Simulation summary

According to HSE03, CuGaOSe in No. 156 (at 2.5 GPa) has a theoretical lowest direct band-gap energy E_dir of 0.706 eV.
According to DFT (LDA), C9H7P3 in No. 2 (on the lattice of C9H7As3) has a theoretical lowest direct band-gap energy E_dir of 1.062 eV.
According to revTPSS, Li4OBr2 in I4/mmm (+2% biaxial strain in the (110) plane) has a theoretical lowest direct band-gap energy E_dir of 5.009 eV.
According to HSE03+SOC, InGa3Al3As7 in No. 160 has a theoretical lowest direct band-gap energy E_dir of 0.910 eV.
At the hybrid DFT (HSE06) level, Ge3Sn2S2Te3 in No. 160 shows a theoretical lowest direct band-gap energy E_dir of 0.803 eV.
According to DFT (r2SCAN), HfZr2Pt4Sb4 in No. 121 has a theoretical lowest direct band-gap energy E_dir of 1.662 eV.
At the B3LYP level, cinnabar (mercury sulfide) in No. 154 shows a theoretical lowest direct band-gap energy E_dir of 2.720 eV. In the lab, it shows a band gap of 2.03 eV (α (cinnabar), 298 K, direct).
According to HSE06+D3, sulfur (S) in No. 15 (at 6 GPa) has a theoretical lowest direct band-gap energy E_dir of 2.437 eV.
According to DFT (r2SCAN), In3ScO6 in No. 148 (+3.6% shear strain between [11-20] and [0001]) has a theoretical lowest direct band-gap energy E_dir of 2.655 eV.
According to hybrid DFT (HSE06), AgH2OCl in No. 51 (+2% biaxial strain in the (001) plane, other dimensions held) has a theoretical lowest direct band-gap energy E_dir of 2.908 eV and a median optical excitation energy of 10.27 eV.
At the evGW0@r2SCAN level, magnesium sulfide (MgS) in No. 156 shows a theoretical lowest direct band-gap energy E_dir of 5.473 eV.
At the GAM level, La2AgAs2O in No. 12 shows a theoretical lowest direct band-gap energy E_dir of 0.237 eV.
At the hybrid DFT (HSE06) level, Cd3ZnS2Te2 in No. 160 shows a theoretical lowest direct band-gap energy E_dir of 0.956 eV.
At the DFT (PBEsol) level, CdGa4As4Se in No. 160 shows a theoretical lowest direct band-gap energy E_dir of 0.251 eV.
At the LDA+U level, cadmium zirconate (CdZrO3) in No. 148 shows a theoretical lowest direct band-gap energy E_dir of 3.251 eV.
According to hybrid DFT (HSE06), PbZn3SSe3 in No. 25 (+1.5% uniaxial strain along [010]) has a theoretical lowest direct band-gap energy E_dir of 2.262 eV.
At the r2SCAN+rVV10 level, β-tin selenide (at 1 GPa) shows a theoretical lowest direct band-gap energy E_dir of 0.512 eV. In the lab, SnSe (orthorhombic layered Pmcn, Pnma) at ambient pressure shows a smallest direct gap of 1.05 eV (300 K, polarised white-light reflection/transmission).
According to hybrid DFT (HSE06), Sr3NbN3 in No. 63 (on the lattice of Ca3NbN3) has a theoretical lowest direct band-gap energy E_dir of 1.931 eV.
According to r2SCAN+rVV10, CuSc2AlO5 in No. 156 has a theoretical lowest direct band-gap energy E_dir of 0.327 eV.
At the TASK level, SnTeS4 in No. 2 (+1% biaxial strain in the (100) plane) shows a theoretical lowest direct band-gap energy E_dir of 1.481 eV.
According to HSE12, Ga4Si2TeSe in No. 82 (at 2 GPa) has a theoretical lowest direct band-gap energy E_dir of 1.708 eV.
At the DFT (r2SCAN) level, Ag5Te2Cl in No. 12 (on the lattice of Ag5Se2Cl) shows a theoretical lowest direct band-gap energy E_dir of 0.862 eV.
According to hybrid DFT (HSE06), Ag2SiS3 in No. 14 (+2% biaxial strain in the (001) plane) has a theoretical lowest direct band-gap energy E_dir of 2.735 eV.
According to DFT (PBEsol), YWN3 in No. 11 has a theoretical lowest direct band-gap energy E_dir of 1.320 eV.
At the DD-RSH-CAM level, Sn3HfO8 in No. 21 (on the lattice of Sn3GeO8) shows a theoretical lowest direct band-gap energy E_dir of 6.711 eV.
According to GW (G0W0 from r2SCAN), BaSbTe2F in No. 14 has a theoretical lowest direct band-gap energy E_dir of 1.091 eV.
At the GFN1-xTB (tight binding) level, SnPt4S7Se3 in No. 156 shows a theoretical lowest direct band-gap energy E_dir of 0.670 eV.
At the mBEEF level, HfTiSn2S8 in No. 156 shows a theoretical lowest direct band-gap energy E_dir of 0.936 eV.
According to HSE06@PBE, wolframite indium tantalate in No. 13 (+1.5% shear strain between [100] and [010]) has a theoretical lowest direct band-gap energy E_dir of 5.628 eV.
At the HSE06+D3(BJ) level, C40H24S2 in No. 2 (at 2 GPa) shows a theoretical lowest direct band-gap energy E_dir of 1.030 eV. In experiments on C40H24S2 (P-1), the optical gap is 1.81 eV (film, UV-vis absorption onset).
According to mBJ, Ag2HgGeSe4 in No. 31 has a theoretical lowest direct band-gap energy E_dir of 0.573 eV.
At the evGW@r2SCAN level, CaAgAuSiTe3Se in No. 1 shows a theoretical lowest direct band-gap energy E_dir of 2.266 eV.